{"compound": "LaBiAl2O6", "space_group": "I-42m", "system": "(100) surface, 5.4 Å film", "method": "DFT (LDA)", "remark": "doubtful: it includes the strain energy of another functional's geometry", "specific surface energy [J/m^2]": 1.26}
{"compound": "CuAu3", "space_group": "Pm-3m", "system": "(111) surface, 9.2 Å film", "method": "DFT (PBEsol)", "specific surface energy [J/m^2]": 1.11}
{"compound": "rhombohedral ZrHfAl4C5", "space_group": "R3m, #160", "system": "neutral C-site vacancy (V_C) (site 1 of 5), supercell of 33 atoms", "method": "DFT (r2SCAN)", "mean radial displacement of the defect's first coordination shell (positive outward) [angstrom]": 0.146, "displacement d_max of the most displaced host atom [angstrom]": 0.178}
{"compound": "SrGe2", "space_group": "P-3m1", "method": "PET-OMat-S (machine-learned potential)", "mean atomic volume [Å³ per atom]": 26.0, "experiment": "volume 25.11 Å³/atom (diffraction)"}
{"compound": "rhombohedral NiFe2Bi3S8", "space_group": "R3m, #160", "method": "PET-OMat-S (machine-learned potential)", "Hill shear modulus [GPa]": 22.04, "VRH-averaged elastic modulus E [GPa]": 58.53, "max. Γ phonon freq. (computed cell) [cm^-1]": 306.1, "ΔH_mix relative to Bi3Fe3S8 (R-3m) and Bi3Ni3S8 (R-3m) [meV atom⁻¹]": -1.503}
{"compound": "rhombohedral TiSiC2", "space_group": "R3m, #160", "method": "DFT (PBE)", "unit-cell parameter a [angstrom]": 3.196, "unit-cell parameter c [angstrom]": 16.12, "crystal density [g/cc]": 3.492, "mean distance to the closest neighbouring atom [angstrom]": 1.942, "smallest interatomic separation [angstrom]": 1.913}
{"compound": "YAP (yttrium orthoaluminate)", "system": "neutral O-site vacancy (V_O) (4-fold site), vs. pure elements, 40 atoms/cell", "method": "DFT (r2SCAN)", "defect formation energy [eV]": 7.08}
{"compound": "tetragonal CuRbTe (100)", "space_group": "P4/nmm, #129", "system": "11.8 Å thick", "method": "DFT (PBEsol)", "electron affinity [eV]": 2.31}
{"compound": "monoclinic NbCrSe4", "space_group": "P2/m, #10", "method": "DFT (PBE)", "magnetic moment per atom [μB per atom]": 0.42}
{"compound": "trigonal Pd2TiTe4Se2", "space_group": "P3m1, #156", "method": "PBE+D3(BJ)", "density of states within about 0.4 eV of the Fermi energy [states/eV per atom]": 0.497}
{"compound": "orthorhombic Ta2O5 (tantala)", "space_group": "Pmmn, #59", "system": "(010)-oriented surface, 6.6 Å thick", "method": "MACE-MPA-0 (machine-learned potential)", "remark": "doubtful", "specific surface energy [J/m^2]": 0.70}
{"compound": "BiSb3SeTe5", "system": "neutral Sb-site vacancy (V_Sb) (site 2 of 3) in a sheet, vs. pure elements, 20 atoms/cell", "method": "DFT (PBEsol)", "remark": "doubtful", "defect formation energy [eV]": 1.68}
{"compound": "CoCuGeSi", "space_group": "Pmn21", "method": "SevenNet-0 (machine-learned potential)", "mean atomic volume [Å³ per atom]": 13.3}
{"compound": "orthorhombic GaAlSc4N6", "space_group": "Cmmm, #65", "method": "DFT (PBEsol)", "remark": "doubtful: the gap is so narrow that the bands may be inverted", "average electron effective mass [m0]": 0.21}
{"compound": "orthorhombic GaNi2As", "space_group": "Pmn21, #31", "method": "DFT (r2SCAN)", "enthalpy of formation [eV atom⁻¹]": -0.33}
{"compound": "brunogeierite (GeFe2O4)", "system": "neutral Ge-site vacancy (V_Ge), supercell of 28 atoms", "method": "DFT (PBEsol)", "remark": "doubtful", "density of states within about 0.4 eV of the Fermi energy [states/eV per atom]": 0.658, "total spin magnetic moment of the cell [μB]": 32.78}
{"compound": "monoclinic Mo9B5P", "space_group": "C2/m, #12", "system": "distant pair", "method": "DFT (r2SCAN)", "density of states within about 0.4 eV of the Fermi energy [states/eV per atom]": 0.559, "pair interaction energy E_int (negative values indicate attraction) [eV]": -0.090}
{"compound": "triclinic PbHfGeSiO8", "space_group": "P-1, #2", "method": "DFT (PBE)", "enthalpy of formation [eV atom⁻¹]": -2.02}
{"compound": "orthorhombic VTa2Sc", "space_group": "Pmm2, #25", "system": "Nb-on-Sc substitution (Nb_Sc), 1/8 substitution", "method": "DFT (r2SCAN)", "remark": "doubtful: it includes the strain energy of another functional's geometry", "ΔE_sub [eV]": -2.86}
{"compound": "rhombohedral LaAlO3", "space_group": "R-3c", "method": "PBE+D3(BJ)", "computed band gap [eV]": 4.06, "experiment": "band gap 5.6 eV (single crystal, optical measurement)"}
{"compound": "eta-Hf3N2", "space_group": "R-3m, #166", "system": "neutral C at an interstitial site (C_i), supercell of 35 atoms", "method": "DFT (r2SCAN)", "density of states within about 0.4 eV of the Fermi energy [states/eV per atom]": 0.280}
{"compound": "hexagonal TiY3O6", "space_group": "P-62m, #189", "method": "r2SCAN+rVV10", "density of states within about 0.4 eV of the Fermi energy [states/eV per atom]": 0.341, "spin polarization around the Fermi energy [%]": 64.51, "maximum local spin moment [μB]": 0.649}
{"compound": "tetragonal ordered Sn0.5Ge0.5O2 (110)", "space_group": "I41md, #109", "system": "4.7 Å thick", "method": "MACE-MPA-0+D3(BJ) (machine-learned potential)", "specific surface energy [J/m^2]": 1.18}
{"compound": "tetragonal ZnCr2O4 (zinc chromite)", "space_group": "I41/amd, #141", "system": "neutral Cr-site vacancy (V_Cr), supercell of 28 atoms", "method": "DFT (r2SCAN)", "mean radial displacement of the defect's first coordination shell (positive outward) [angstrom]": 0.170, "displacement d_max of the most displaced host atom [angstrom]": 0.235}
{"compound": "tetragonal ordered Sc0.5Al0.5N", "space_group": "P4/mmm, #123", "method": "MACE-MPA-0 (machine-learned potential)", "mean atomic volume [Å³ per atom]": 10.2}
{"compound": "NiO2 (nickel dioxide)", "system": "two-dimensional (2D) nanosheet, -1.5% in-plane biaxial strain", "method": "PBEsol+U", "electron affinity [eV]": 6.94}
{"compound": "monoclinic ordered Hf0.5Zr0.5O2 (010)", "space_group": "P21/m, #11", "system": "5.4 Å thick", "method": "SevenNet-0+D3(BJ) (machine-learned potential)", "specific surface energy [J/m^2]": 1.77}
{"compound": "GeTe (germanium monotelluride)", "system": "film with its surfaces parallel to the (11-20) planes, with a thickness of about 8 Å", "method": "rev-vdW-DF2", "electron affinity [eV]": 4.30}
{"compound": "theta-aluminum oxide", "system": "neutral Al-site vacancy (V_Al) (6-fold site), 30-atom cell, O-rich growth conditions", "method": "MACE-MPA-0 (machine-learned potential)", "defect formation energy [eV]": 4.66}
{"compound": "rhombohedral Ni2TiSrSb2", "space_group": "R3m, #160", "system": "neutral Ni-on-Sb antisite (Ni_Sb) (4-fold site), vs. pure elements, 24 atoms/cell", "method": "vdW-DF-cx", "remark": "doubtful: it includes the strain energy of another functional's geometry", "defect formation energy [eV]": 2.88}
{"compound": "LaGa2", "space_group": "P6/mmm", "system": "(10-11) surface, 5.7 Å film", "method": "DFT (PBE)", "work function Φ [eV]": 2.61}
{"compound": "bcc iron (111)", "system": "4.9 Å thick", "method": "PW91", "remark": "doubtful: it includes the strain energy of another functional's geometry", "specific surface energy [J/m^2]": 2.94, "experiment": "Fe (bcc, Im-3m): mean surface energy 2.1 J/m²"}